DFT (r2SCAN) predicts that VMoN2 (No. 156) (under biaxial strain of -1.5% in the (0001) plane) has an average DOS within approximately ±0.2 eV of the Fermi level of 0.361 states/eV per atom.

DFT (PBE) predicts that KLi2AuO2 (No. 107) (remark: without LO-TO splitting) has a highest-frequency Γ mode without LO–TO splitting of 579 cm^-1.

PET-OMat-S (machine-learned potential) gives GeSi3 (No. 115) (under biaxial strain of -4.5% in the (001) plane) a lowest optical phonon frequency at Γ (imaginary shown as negative) of 114.2 cm^-1.

LAK gives LuTiNbAl (No. 25) an average DOS within approximately ±0.2 eV of the Fermi level of 0.881 states/eV per atom and a mean Fermi velocity ⟨v_F⟩ of 2.721 10⁵ m/s.

PBE+D3(BJ) gives TaNb3S8 (No. 160) a density of 5.339 g/cm³, a mean NN distance of 2.458 angstrom, a lattice parameter a of 6.600 angstrom, a cell parameter along the c axis of 17.71 angstrom and an average nearest-neighbor distance at the 6-coordinate Ta site of 2.463 angstrom.

DFT (r2SCAN) gives Sn2STe (C2/m) (remark: doubtful: it includes the strain energy of another functional's geometry) a formation energy per atom of -0.30 eV per atom.

rev-vdW-DF2 gives SnGe3Se4 (No. 6) a formation energy per atom of -0.30 eV per atom.

PET-OMat-S (machine-learned potential) predicts that Hf2TiSiO8 (No. 35) has a mean atomic volume of 11.0 Å³ per atom.

DFT (PBEsol) gives CdZn2HgSe2Te2 (No. 35) (+4.5% shear deformation between [010] and [100]) (remark: doubtful: the gap is so narrow that the bands may be crossed or inverted) a calculated band gap E_g of 0.08 eV.

DFT (PBEsol) gives Ag6GaSb (No. 25) (-2.25% axial strain along [100] at fixed cross-section) a calculated band gap E_g of 0.00 eV.

DFT (PBEsol) gives Cu3In2AlO6 (No. 12) a mean atomic volume of 12.4 Å³ per atom.

MACE-MPA-0 (machine-learned potential) predicts that YGa3Al4N8 (Cm) has a B_0 of 162 GPa.

DFT (r2SCAN) gives TiMo2NbO8 (No. 71) an average DOS within approximately ±0.4 eV of the Fermi level of 0.406 states/eV per atom.

In experiments on Rb2PtCl6 (Fm-3m), the volume is 26.82 Å³/atom (diffraction). PET-MAD-S 1.6 (machine-learned potential) predicts that vacancy-ordered double perovskite Rb2PtCl6 (Fm-3m) has a mean atomic volume of 27.8 Å³ per atom.

r²SCAN+rVV10 gives HgSiNBi (No. 156) a calculated band gap E_g of 0.00 eV.

revPBE predicts that YFe2 (No. 194) (remark: doubtful: it includes the strain energy of another functional's geometry) has a formation energy per atom of 0.00 eV per atom.

DFT (PBE) predicts that GaAlPBi (Pm) has a mean atomic volume of 26.6 Å³ per atom.

r²SCAN+rVV10 predicts that ruthenium dioxide (No. 136) has an average DOS within approximately ±0.2 eV of the Fermi level of 0.481 states/eV per atom.

DFT (r2SCAN) gives B2 PdAl a mean atomic volume of 14.2 Å³ per atom.

SevenNet-0 (machine-learned potential) predicts that YPbPS (No. 123) (under biaxial strain of +1.2% in the (001) plane) has a mean atomic volume of 25.0 Å³ per atom.

PET-OMAD-S (machine-learned potential) predicts that Cd3MgSe3Te (No. 156) has a C44 of 11.58 GPa, a ν_VRH of 0.366, an aggregate compressional wave velocity V_P of 3.543 km s⁻¹, a polycrystalline shear wave velocity of 1.631 km s⁻¹ and an elastic-constant Debye temperature T_D of 177.5 K.

As measured, unstrained MnF2 (P42/mnm) has a density of 3.98 g/cm³ (given as specific gravity). As measured, unstrained MnF2 (rutile, P42/mnm) has a = 4.87, c = 3.28 Å. DFT (PBEsol) gives rutile-type manganese(II) fluoride (under biaxial strain of +1.2% in the (001) plane) (remark: not the ground state) a lattice parameter a of 4.950 angstrom, a cell parameter along the c axis of 3.279 angstrom, a density of 3.841 g/cm³, a mean NN distance of 2.134 angstrom, a shortest center-to-vertex distance in the F coordination polyhedron of 2.134 angstrom and a longest F bond length in the first coordination shell of 2.135 angstrom.

DFT (PBEsol) gives AgPd3Zn4 (No. 166) a mean atomic volume of 14.4 Å³ per atom.

WC gives anatase-type zirconia (No. 141) (ε_[001] = +3%, uniaxial) a strain-induced change in total energy of 5.002 meV atom⁻¹ and a stress along the uniaxial loading direction (positive for tension) of 3.766 GPa.